Simulation summary

According to r²SCAN+U, Cs2CoAuF6 in I4/mmm has a V/N of 17.4 Å³/atom.
According to HSE06+D3, rhombohedral HfGeBr6 in R-3 has a V/N of 28.7 Å³/atom.
At the r²SCAN+rVV10 level, monoclinic La(OH)3·5H2O in Cm shows a V/N of 9.3 Å³/atom.
According to r²SCAN+D4, monoclinic (HClO)(BrClO) in P2_1 has a V/N of 22.0 Å³/atom.
At the r²SCAN+rVV10 level, tetragonal Cs2AgCuBr5 in P4/mmm shows a V/N of 33.1 Å³/atom.
At the DFT-PBEsol level, monoclinic Li2GeO3 in P2_1/c shows a V/N of 11.1 Å³/atom. Measurements on Li2GeO3 (Cmc21) find a volume of 10.66 Å³/atom (diffraction).
At the r²SCAN+U level, K3MoF6 in P21/c shows a V/N of 17.4 Å³/atom.
According to LAK, cubic LiCaP in F-43m has a V/N of 19.1 Å³/atom.
According to DFT (r2SCAN), monoclinic AgSeO4 in C2/c has a V/N of 13.5 Å³/atom.
According to DFT (r2SCAN), cubic NaUO3 in Im-3 has a V/N of 14.4 Å³/atom. Experiment gives NaUO3 (Pnma) a volume of 14.14 Å³/atom (diffraction).
At the r²SCAN+rVV10 level, monoclinic SnCl2 in Cm shows a V/N of 26.2 Å³/atom. In the lab, SnCl2 (Pnma) shows a volume of 26.49 Å³/atom (diffraction).
At the r²SCAN+rVV10 level, tetragonal TlInSi2Se6 in I4/mcm shows a V/N of 29.4 Å³/atom.
According to r²SCAN+rVV10, orthorhombic Sr3CuAu2As3 in Cmcm has a V/N of 23.6 Å³/atom.
At the DFT (r2SCAN) level, hexagonal ScIr3B2 in P6/mmm (no spin) shows a V/N of 12.8 Å³/atom.
According to DFT (r2SCAN), SrAl2O4 in Pc has a V/N of 15.1 Å³/atom. When SrAl2O4 (P21) is measured, the volume is 13.71 Å³/atom (diffraction).
According to r²SCAN+U+rVV10, MnBr2 in R-3m has a V/N of 26.9 Å³/atom.
According to DFT (r2SCAN), hexagonal MgCuAs in P-62m has a V/N of 16.1 Å³/atom. In experiments on MgCuAs (P4/nmm), the volume is 16.31 Å³/atom (diffraction).
According to r²SCAN+rVV10, (C4H4N2)(C2Br4) in P21/c has a V/N of 15.6 Å³/atom.
According to r²SCAN0, orthorhombic LiBF4 in Pmn2_1 has a V/N of 9.6 Å³/atom. Measurements on LiBF4 (P3121) find a volume of 12.67 Å³/atom (200 K, diffraction).
According to DFT (r2SCAN), monoclinic Gd3ONSe2 in C2/m has a V/N of 21.4 Å³/atom.
According to r²SCANh, Na2MnO2 in Immm has a V/N of 12.8 Å³/atom.
At the r²SCAN+rVV10 level, orthorhombic CsSnBi in Imm2 shows a V/N of 41.8 Å³/atom.
According to DFT (r2SCAN), TlYbS2 in R-3m has a V/N of 25.3 Å³/atom.
At the r²SCAN+rVV10 level, orthorhombic Ca2BeSb2 in Ibam shows a V/N of 26.2 Å³/atom.
At the r²SCAN+rVV10 level, tetragonal Cu2BeS2 in I-42d shows a V/N of 15.7 Å³/atom.
According to DFT (r2SCAN), cubic ordered LaMg0.5Zn0.5 in Fm-3m has a V/N of 28.7 Å³/atom.
At the r²SCAN+U level, FeIn2GaO6 in P-6m2 shows a V/N of 11.7 Å³/atom.
At the DFT (r2SCAN) level, tetragonal Rb2MnVO4 in I-4 shows a V/N of 17.1 Å³/atom.
According to hybrid DFT (HSE06), hexagonal Na2O2 in P-62m has a V/N of 12.3 Å³/atom. Experimentally, it has a volume of 12.48 Å³/atom (diffraction).
At the r²SCAN+rVV10 level, rhombohedral YGaI6 in R3 shows a V/N of 39.0 Å³/atom.
According to PBE0, orthorhombic RbCdZrF7 in Cmcm has a V/N of 16.4 Å³/atom.
At the DFT (r2SCAN) level, YGaWO6 in P312 shows a V/N of 12.2 Å³/atom.